Computed values

compound	symmetry	system	experimental value	functional	remark	volume [Å³ per atom]
anti-CdI2-type Ta₂C	-	-	volume 13.77 Å³/atom (293 K, diffraction)	OFR2	-	13.7
CaPt₂Sb₂	P4/nmm	-	-	PBEsol	-	22.3
Mg₃ZnSe₂S₂	Pm	2/2 SL	-	PET-MAD-S 1.6 (machine-learned potential)	-	23.6
PtAlIn	P4/nmm	1/1 SL	-	r2SCAN	-	19.4
CsCN	R3m	-	-	HSE06	-	26.2
Mn2Co4SiGe	P4/mmm	1 + 1 superlattice	-	MACE-MPA-0 (machine-learned potential)	-	11.4
Ti₂TaMoGeSi	Pm	2/2 SL	-	PBEsol	-	15.2
HfO₂	Pmn2₁	-	HfO2 (P21/c): volume 11.53 Å³/atom (diffraction)	r2SCAN	-	11.1
Cu₄SnGeS₆	P1	1/1 SL	-	PBEsol	-	18.7
Ni₂Sn₂Al	P3̄m1	-	-	PET-OMat-S (machine-learned potential)	-	17.2
LiSmTe₂	R3̄m	-	-	PBEsol	-	28.6
MnP-type IrSi	Pnma	-	volume 13.99 Å³/atom (diffraction)	HSE06	-	13.9
Ge₄SeSTe₂	Pm	1/1 SL	-	rev-vdW-DF2	-	26.4
Ni₂Ga₂Al	P3̄m1	-	-	r2SCAN	-	13.5
ZrTiMn₂Co₂	P4̄m2	2/2 SL	-	r2SCAN	doubtful	14.3
Ba₄ZnCd	P4/nmm	2/2 SL	-	r2SCAN	-	45.2
rock-salt PbSe	Fm3̄m	-	volume 28.45 Å³/atom (120 K, diffraction)	HISS	-	29.1
MnCdSe₂	P6̄m2	2/2 SL	-	r2SCAN	not the ground state	21.8
MgZnSbN₃	Cm	1/1 SL	-	r2SCAN	-	13.2
FePtAuCu	I4̄m2	-	-	LDA	-	13.5
ZnPd₃	P6₃/mmc	-	-	PBEsol	-	14.3
PtAg₃	Pm3̄m	-	-	EAM (force field)	-	15.9
Ba₂H₂O₂BrCl	P3m1	1/1 SL	-	PBEsol	-	22.0
Cu₅Au₅Sn₂	P2	1/1 SL	-	r2SCAN	-	15.8